tetragonal Co1 Ni4 Pt5 (P4/mmm, No. 123), (1 1 0) slab, d$_{slab}$ = 3.8 Å
functional: AM05
remark: doubtful: it includes the strain energy of another functional's geometry
specific surface energy: 2.71 J m-2

orthorhombic Na1 O1 (Cmce, No. 64), (1 1 0) slab, d$_{slab}$ = 4.3 Å
functional: HSE06 hybrid DFT
average distance from each atom to its closest neighbor: 1.879 Å
slab thickness d between the centres of the outermost atoms: 2.894 Å
shortest interatomic distance: 1.499 Å

alpha-PbO2-type SnO$_2$, (1 1 0) slab, d$_{slab}$ = 7.3 Å
functional: DFT-LDA
calculated min. direct gap: 1.273 eV
expt.: SnO2 (Pbcn): band gap = 3.74 eV (film, optical transmission)

tetragonal Ca1 Cu4 P2 (P4$_2$/mnm, No. 136), (0 0 1) slab, d$_{slab}$ = 3.7 Å
functional: r2SCAN meta-GGA
average distance from each atom to its closest neighbor: 2.301 Å
slab thickness d between the centres of the outermost atoms: 2.488 Å
shortest interatomic distance: 2.208 Å

monoclinic Ba1 Cu1 P3 Si2 (P2$_1$/m, No. 11), Na substituting for Ba (Na$_\text{Ba}$), substituted fraction x = 1/6
functional: PET-OMat-S+D3(BJ) (machine-learned potential)
energy of substitution: 2.07 eV

Mo2GaC (R3m)
functional: r2SCAN meta-GGA
lattice parameter a: 3.024 Å
c-axis lattice parameter: 19.91 Å
calculated density: 8.644 g/cm^3
average distance from each atom to its closest neighbor: 2.269 Å
shortest interatomic distance: 2.113 Å
expt.: Mo2GaC (P63/mmc): density = 8.79 g/cm³ (theoretical density from lattice parameters)

tetragonal Mg2 Sr1 Y1 (P4/mmm, No. 123), (1 1 0) slab, d$_{slab}$ = 5.6 Å
functional: DFT (PBEsol)
specific surface energy: 0.74 J m-2

15R-SiC (R3m, No. 160), Nb substituting for Si (Nb$_\text{Si}$) (site 2 of 5), substituted fraction x = 1/20
functional: DFT (PBEsol)
remark: doubtful: the moment doesn't fit the electron count, so bands are partly filled on this k-mesh
total magnetization of the cell: 0.837 Bohr magnetons
highest spin magnetic moment among all atomic sites: 0.322 Bohr magnetons